compound; space group; case; observed; method; remark; result
trigonal intermetallic TaMoFe4; P-3m1, trigonal; -; -; HISS; -; net spin moment 1.78 μ_B/atom
tetragonal titanium niobium germanide Ti4NbGe3(101); I4/mcm, tetragonal; film 4.5 angstroms in thickness; -; GGA-PBEsol; -; γ_surf 1.97 J m-2
lead chloride PbCl2; -; (001)-cut slab, ~9 Å thick, outermost Cl replaced by Br; -; HSE06@PBE; -; electron affinity 3.17 eV
cubic cobalt indium sulfide Co4InS8; F-43m, cubic; -; -; HSE; -; density of states within about 0.4 eV of the Fermi energy 0.373 states/eV per atom
B27-TiB; -; -; band gap 0 eV (a metal, no gap); HSE; -; calculated energy band gap 0.00 eV
tetragonal intermetallic Au5Sn4; I4/m, tetragonal; -; -; PET-OMat-S (machine-learned potential); -; compression modulus 58 GPa
trigonal titanium indium nitride Ti6In2N(10-10); P-3m1, trigonal; film 15.3 angstroms in thickness; -; r²SCAN+D3(BJ)-ATM; -; E_vac − E_F 4.24 eV
Mn2AlSi; I4/mmm; -; -; GGA-PBEsol; -; formation energy from the elements -0.32 eV/atom
zinc blende CdTe; F-43m, cubic; Ru_Cd, 1/16 substitution; -; r²SCAN+D3(BJ)-ATM; -; "cell spin magnetic moment 2 μ_B; maximum site-projected spin moment 1.496 μ_B"
orthorhombic intermetallic BaPtBi3; Pmn21, orthorhombic; -; -; GGA-PBEsol; -; min. optical phonon freq. at Γ (imag. as negative) 25.20 1/cm
trigonal ordered Mg0.25Cd0.25Zn0.5Te; P3m1, trigonal; -; -; HSE; -; average electron effective mass 0.13 m_0
cubic bismuth tin oxide Bi12SnO20; I23, cubic; P_O (3-fold site), 1/20 substitution; undoped Bi12SnO20 (I23): band gap 2.86 eV (powder, 295 K, diffuse reflectance); r²SCAN; -; "calculated largest E_g near the Fermi energy 1.113 eV; calculated ε(lowest unoccupied) − ε(highest occupied) 0.769 eV"
Y6P2As3Sb; C2/m; -; -; PET-OMat-S (machine-learned potential); -; "VRH shear modulus G 46.68 GPa; Hill-averaged Young's modulus 115.3 GPa; maximum zone-centre phonon frequency ω_max of the modelled cell 259.4 1/cm; Poisson's ratio (Voigt–Reuss–Hill average) 0.234; polycrystalline longitudinal sound velocity 5.074 km s⁻¹; polycrystalline transverse sound velocity 2.988 km s⁻¹"
MnS2; P-3m1; sheet, 1 layer; -; rVV10; -; cleavage energy 0.43 J m-2
monoclinic intermetallic PtNi6Zn2; C2/m, monoclinic; -; -; GGA-PBEsol; -; "polycrystalline longitudinal sound velocity 5.329 km s⁻¹; polycrystalline transverse sound velocity 2.652 km s⁻¹; θ_D^el 393.2 K"
tetragonal intermetallic Fe2ZnAl; I4/mmm, tetragonal; Hg_Zn, 1/9 substitution; -; vdW-DF; doubtful: it includes the strain energy of another functional's geometry; ΔE_sub 1.23 eV
zinc blende BeTe; -; -; BeTe (F-43m): C11 89 GPa (film, Raman frequencies of folded acoustic phonons); MACE-MPA-0 (machine-learned potential); -; "VRH shear modulus G 37.83 GPa; Hill-averaged Young's modulus 95.21 GPa; C11 97.60 GPa; C12 49.72 GPa; C44 51.41 GPa; Poisson's ratio (Voigt–Reuss–Hill average) 0.258"
tetragonal ytterbium tin germanide Yb2SnGe2; P4/mbm, tetragonal; Si_Ge, 1/12 substitution; -; HSE; -; density of states within about 0.4 eV of the Fermi energy 0.350 states/eV per atom
tetragonal intermetallic HfRh2Ga; I4/mmm, tetragonal; Vac_Hf[0], 32-site supercell; -; LDA; -; density of states within about 0.4 eV of the Fermi energy 0.365 states/eV per atom
Rb2HOCl; P21/m; -; -; TASK; -; calculated energy band gap 6.66 eV
tetragonal aluminum tungsten oxide Al2WO6; P42/mnm, tetragonal; W-site vanadium, 1/4 substitution; -; GGA-PBEsol; -; ΔE_sub 1.72 eV
lisiguangite (CuPtBiS3); -; -; a = 4.925, b = 7.715, c = 12.838 Å (diffraction, on the paper's own axes); r²SCAN; -; "a 4.953 Å; unit-cell edge length b 7.753 Å; unit-cell parameter c 12.64 Å"
D019 Ni3In; -; Cd_In, 1/6 substitution; -; MVS; -; "density of states within about 0.4 eV of the Fermi energy 0.987 states/eV per atom; spin polarization near E_F -60.21 %; maximum site-projected spin moment 0.377 μ_B"
rhombohedral Ga2AlBAs4(11-20); R3m, rhombohedral; film 3.9 angstroms in thickness; -; LDA; -; IP 5.49 eV
TiAl2; P63/mmc; V substituting for Ti, 1 in 12; -; rev-vdW-DF2; -; density of states within about 0.4 eV of the Fermi energy 0.507 states/eV per atom
tetragonal hafnium manganese phosphide HfMn2P2(100); I4/mmm, tetragonal; film 3.8 angstroms in thickness; -; LDA; -; E_vac − E_F 4.77 eV
tetragonal intermetallic RuRhCo; I4mm, tetragonal; -; -; HISS; doubtful: the cells may be in different spin or electronic states, so their differences needn't come from the stated change; maximum site-projected spin moment 2.168 μ_B
L21 NbRu2Al; -; Li_Nb, 25% Li-doped; -; GGA-PBEsol; -; density of states within about 0.4 eV of the Fermi energy 0.627 states/eV per atom
CaGa3Al; I4mm; -; -; GGA-PBEsol; -; formation energy from the elements -0.32 eV/atom
β-KSiH3; Pnma; neutral H interstitial, 40-atom cell; -; r²SCAN; -; "cell spin magnetic moment 1 μ_B; maximum site-projected spin moment 0.102 μ_B"
monoclinic ordered ZrS1.25Se0.25Te0.5; Pm, monoclinic; nanosheet, 1-layer slab; -; r²SCAN+D3(BJ); -; calculated energy band gap 0.27 eV
Ta3AlC2 MAX phase; -; Hg_Al, 25% Hg-doped; -; GGA-PBEsol; -; density of states within about 0.4 eV of the Fermi energy 0.301 states/eV per atom